First-principles data

| crystal | symmetry | case | functional | result | experiment |
|---|---|---|---|---|---|
| InPt2U2 (100) | P42/mnm | 7.4 Å film | PBEsol | calculated band gap Eg 0.00 eV | bulk InPt2U2 (P42/mnm): band gap = 0 eV (metallic, no gap) |
| Al2In3As5 | C2/m | - | v2-sregTM | D(E) averaged from about 0.4 eV below to about 0.4 eV above EF 0.440 states/eV per atom | - |